| compound | symmetry | functional | remark | E_f [eV per atom] | expt. |
|---|---|---|---|---|---|
| HfTiGe2Si2 | F222 | PET-MAD-S 1.6 (machine-learned potential) | - | -0.42 | - |
| GaAlInB₅N₈ | Pm, No. 6 | DFT-PBEsol | - | -0.60 | - |
| Zr2GeSi3N8 | Pm | PET-MAD-S 1.6 (machine-learned potential) | - | -1.13 | - |
| tantalum(IV) sulfide | R-3m, No. 166 | DFT (LDA) | doubtful: it includes the strain energy of another functional's geometry | -1.20 | TaS2 (P63/mmc): formation enthalpy -1.223 eV/atom (powder, Kubaschewski's thermochemical tables) |
| CaCo₂S₄ | Fd-3m, No. 227 | PET-OMat-S (machine-learned potential) | - | -0.69 | - |
| TiCoGe | P-62m, No. 189 | AM05 | - | -0.67 | - |
| Cu₃TaSe₃S | R3m, No. 160 | DFT-PBEsol | - | -0.52 | - |
| PbCdSSe | P3m1 | PET-MAD-S 1.6 (machine-learned potential) | - | -0.65 | - |